formula & symmetry & case & observed & method & remark & volume per atom [Å³ per atom] \\
\hline
TaRu5 & P4/mmm & - & - & PBEsol & - & 14.1 \\
Ta6NiPt & Pm-3 & - & - & r²SCAN & - & 16.7 \\
HfBaP2 & R-3m & - & - & OFR2 & - & 23.9 \\
TaF4 & I4/mmm & -2% (001) biaxial strain & - & LDA & - & 11.5 \\
PbSn2Si & I-42d & under uniaxial strain of -2% in the [110] direction & - & MACE-MPA-0 (machine-learned potential) & - & 32.6 \\
SrAsH & P21/m & -1.6% (010) biaxial strain & - & LAK & - & 22.6 \\
ordered Rb0.75K0.25I & Cmmm & -1% (001) biaxial strain & - & r²SCAN & - & 48.6 \\
Au2LaSrSb2 & P-3m1 & - & - & vdW-DF-cx & - & 27.2 \\
NbYO4 & Cmcm & - & NbYO4 (C2/c): volume = 12.36 Å³/atom (diffraction) & r2SCAN+D3(BJ) & - & 15.9 \\
SnW2S3Se3 & Cm & - & - & PET-OMAD-S+D3(BJ) (machine-learned potential) & - & 19.3 \\
Ga5InN5Sb & P3m1 & - & - & vdW-DF3-opt1 & - & 14.7 \\
InAl3P2Sb2 & Cm & -2% biaxial strain in the (001) plane & - & HSE06 & - & 25.1 \\
BaMg & Cmcm & - & - & HSE06 & doubtful: it relaxed to a cell whose proportions differ from the given one's by over 8% & 44.7 \\
SiC & Pnnm & at 6 GPa & SiC (51-layer polytype, R3m) at ambient pressure: volume = 10.34 Å³/atom (diffraction) & r²SCAN & - & 10.6 \\
Cs5CuO2Te & P4/mmm & at 1 GPa & - & r²SCAN & - & 36.1 \\
ordered Cd0.25Hg0.75S & R3m & at p = 0.5 GPa & - & r²SCAN & - & 25.7 \\
wurtzite-derived Mg2SbN3 & Cmc21 & under uniaxial strain of -2.4% in the [001] direction & - & PET-OMat-S (machine-learned potential) & - & 13.8 \\
Zn2Ba3P4 & C2/m & - & - & PET-MAD-S 1.6 (machine-learned potential) & - & 25.7 \\
W2IrCu & Fmmm & - & - & HISS & - & 14.2 \\
ordered In0.25Al0.75As0.5Sb0.5 & R3m & at p = 3 GPa & - & PBEsol & - & 26.0 \\
Ti4Nb3MoN4 & I4mm & - & - & SevenNet-l3i5 (machine-learned potential) & doubtful: it relaxed to a cell whose proportions differ from the given one's by over 8% & 12.7 \\
ferroelectric TaLiO3 & R3c & +3% (0001) biaxial strain & unstrained TaLiO3 (R3c): volume = 10.57 Å³/atom (293 K, diffraction) & PBEsol & - & 11.0 \\
Zn2CdS2Se & C222 & +1.5% (001) biaxial strain & - & r²SCAN & - & 20.6 \\
Ni2LuSi2 & I4/mmm & under uniaxial strain of +1% in the [100] direction & - & r²SCAN & - & 14.3 \\
LiKSe & P4/nmm & at p = 1.5 GPa & LiKSe (P4/nmm) at ambient pressure: volume = 24.62 Å³/atom (diffraction) & SCAN & - & 23.1 \\
AsF4 & P1 & - & - & r2SCAN+D3(BJ) & - & 14.3 \\
Hf2Co & I4/mcm & - & - & PET-OMat-S (machine-learned potential) & - & 18.0 \\
CuAuZn2 & P4/mmm & - & CuAuZn2 (Fm-3m): volume = 14.38 Å³/atom (diffraction) & LDA & - & 13.4 \\
LiCuGa2Se4 & I-42m & +0.5% uniaxial strain along [100] & - & r²SCAN & - & 22.3 \\
Ga4SeS5 & Cm & - & - & vdW-DF3-opt1 & - & 20.4 \\
ZnPt3Nb2 & P4/mmm & - & - & PBEsol & - & 15.2 \\
La3YPSbBi2 & Pm & - & - & r²SCAN & - & 32.8 \\